Simulation summary

Within BLYP, triiron silicide (Fe₃Si) (No. 225) is found to have a longitudinal velocity of sound of 6.42 km/s, a transverse acoustic velocity of 3.23 km/s and a Θ_D of 470 K. Experimentally, Fe3Si (Fm-3m) has a Debye temperature of 477 K.
Within rev-vdW-DF2, L12 TiRh₃ is found to have a longitudinal velocity of sound of 6.34 km/s, a transverse acoustic velocity of 3.58 km/s and a Θ_D of 487 K. In experiments on it, the Debye temperature is 526 K (calorimetric).
LuNiC₂ (No. 38) was studied in r²SCAN+D3, where its longitudinal velocity of sound equals 5.94 km/s, its transverse acoustic velocity equals 3.46 km/s and its Θ_D equals 505 K. In the lab, LuNiC2 (monoclinic CDW superstructure, Cm) shows a Debye temperature of 500 K (single crystal, calorimetric, low temperature specific heat).
fluorite-type cobalt disilicide (No. 225) was studied in LAK, where its longitudinal velocity of sound equals 7.47 km/s, its transverse acoustic velocity equals 3.75 km/s and its Θ_D equals 530 K. In experiments on CoSi2 (Fm-3m), the Debye temperature is 520 K (calorimetric, low-temperature specific heat).
Within rev-vdW-DF2, lanthanum nickel dicarbide (LaNiC₂) (No. 38) is found to have a longitudinal velocity of sound of 6.08 km/s, a transverse acoustic velocity of 3.46 km/s and a Θ_D of 474 K. Measurements on it find a Debye temperature of 445 K (orthorhombic Amm2, calorimetric, low-temperature specific heat).
Within PBE+D3, Laves phase CsBi₂ (No. 227) is found to have a longitudinal velocity of sound of 2.39 km/s, a transverse acoustic velocity of 1.21 km/s and a Θ_D of 121 K. Measurements on it find a Debye temperature of 123 K (single crystal, calorimetric, low-temperature specific heat).
Within DFT (PBE), chalcopyrite cadmium tin diphosphide (No. 122) is found to have a longitudinal velocity of sound of 4.54 km/s, a transverse acoustic velocity of 2.50 km/s and a Θ_D of 276 K. Experiment gives it a Debye temperature of 264 K (chalcopyrite).
Within optB86b-vdW, cubic calcium difluoride is found to have a longitudinal velocity of sound of 6.61 km/s, a transverse acoustic velocity of 3.59 km/s and a Θ_D of 497 K. When it is measured, the longitudinal speed of sound is 6.674 km/s (fluorite, 295.5 K, Hill average of single-crystal constants, pulse ultrasonic), the transverse speed of sound is 3.62 km/s (fluorite, isotropic polycrystal average) and the Debye temperature is 508 K (calorimetric, low-temperature heat capacity).
half-Heusler TiCoSb (F-43m) was studied in BEEF-vdW, where its longitudinal velocity of sound equals 5.66 km/s, its transverse acoustic velocity equals 3.17 km/s and its Θ_D equals 407 K. In experiments on it, the longitudinal speed of sound is 5.699 km/s, the transverse speed of sound is 3.23 km/s (half-Heusler, ceramic) and the Debye temperature is 416 K (polycrystal, from elastic constants, from speeds of sound).
alunite (KAl₃(SO₄)₂(OH)₆) was studied in revTPSS, where its longitudinal velocity of sound equals 6.45 km/s, its transverse acoustic velocity equals 4.08 km/s and its Θ_D equals 611 K.
Within r²SCAN+D3, fct iron platinum is found to have a longitudinal velocity of sound of 4.82 km/s, a transverse acoustic velocity of 2.49 km/s and a Θ_D of 343 K. In the lab, FePt (L1_0, P4/mmm) shows a Debye temperature of 340 K (correlated Debye model).
hcp Hf (P63/mmc) was studied in RPBE, where its longitudinal velocity of sound equals 3.71 km/s, its transverse acoustic velocity equals 2.09 km/s and its Θ_D equals 243 K. Experimentally, Hf (P63/mmc) has a longitudinal speed of sound of 3671 m/s, a transverse speed of sound of 2 km/s (hcp) and a Debye temperature of 252 K (99.96% purity).
Within DFT-LDA, EuIr2Si2 (I4/mmm) is found to have a longitudinal velocity of sound of 5.10 km/s, a transverse acoustic velocity of 3.01 km/s and a Θ_D of 390 K. As measured, it has a Debye temperature of 270 K (single crystal, calorimetric, low-temperature specific heat).
niobium iron antimonide half-Heusler was studied in vdW-DF-cx, where its longitudinal velocity of sound equals 5.80 km/s, its transverse acoustic velocity equals 3.12 km/s and its Θ_D equals 401 K. Measurements on NbFeSb (F-43m) find a Debye temperature of 375 K (polycrystal, calorimetric, C/T vs T² fit below 11 K).
Within BLYP, MnGa₄ (No. 229) is found to have a longitudinal velocity of sound of 4.84 km/s, a transverse acoustic velocity of 2.95 km/s and a Θ_D of 366 K. As measured, it has a Debye temperature of 389 K (cubic PtHg4 type, calorimetric, relaxation calorimetry).
A15 triniobium aluminide was studied in MS2, where its longitudinal velocity of sound equals 5.41 km/s, its transverse acoustic velocity equals 2.13 km/s and its Θ_D equals 262 K. Experimentally, Nb3Al (Pm-3n) has a longitudinal speed of sound of 5.76 km/s (polycrystal, 300 K) and a Debye temperature of 290 K.
zinc-blende ZnS (F-43m) was studied in r²SCAN+rVV10, where its longitudinal velocity of sound equals 5.54 km/s, its transverse acoustic velocity equals 2.91 km/s and its Θ_D equals 356 K. As measured, it has a longitudinal speed of sound of 5.36 km/s (sphalerite), a transverse speed of sound of 2.56 km/s (sphalerite) and a Debye temperature of 315 K (zincblende).
rock-salt RbCl (Fm-3m) was studied in revPBE+D3, where its longitudinal velocity of sound equals 2.95 km/s, its transverse acoustic velocity equals 1.64 km/s and its Θ_D equals 155 K. Measurements on it find a longitudinal speed of sound of 3.07 km/s (rock salt, 298 K, Hill average from single-crystal stiffnesses, ultrasonic pulse), a transverse speed of sound of 1.658 km/s (isotropic speed) and a Debye temperature of 165 K.
Within vdW-DF2, PtHg₂ (No. 123) is found to have a longitudinal velocity of sound of 2.31 km/s, a transverse acoustic velocity of 0.916 km/s and a Θ_D of 98.0 K. Experimentally, it has a Debye temperature of 167 K (tetragonal, from two-phase Hg63Pt37 sample, Mössbauer recoil-free fraction).
Within rev-vdW-DF2, Ba4Cu3Ge20 (Pm-3n) is found to have a longitudinal velocity of sound of 4.02 km/s, a transverse acoustic velocity of 2.13 km/s and a Θ_D of 248 K. In the lab, it shows a Debye temperature of 306 K (clathrate, calorimetric, heat capacity).
tetradymite-type Sb2Te2Se (R-3m) was studied in optB86b-vdW, where its longitudinal velocity of sound equals 3.18 km/s, its transverse acoustic velocity equals 1.87 km/s and its Θ_D equals 190 K.
Within r²SCAN+rVV10, Mn₃Sn (No. 194) is found to have a longitudinal velocity of sound of 4.26 km/s, a transverse acoustic velocity of 2.44 km/s and a Θ_D of 318 K.
Within LAK, trinickel disulphide (Ni₃S₂) (No. 155) is found to have a longitudinal velocity of sound of 5.76 km/s, a transverse acoustic velocity of 3.13 km/s and a Θ_D of 430 K.
rhombohedral Sb2Te3 (R-3m) was studied in r2SCAN meta-GGA, where its longitudinal velocity of sound equals 2.59 km/s, its transverse acoustic velocity equals 1.55 km/s and its Θ_D equals 147 K. Measurements on it find a longitudinal speed of sound of 2.95 km/s (polycrystal, 300 K, resonant ultrasound), a transverse speed of sound of 1.75 km/s (polycrystal, 300 K, resonant ultrasound) and a Debye temperature of 160 K.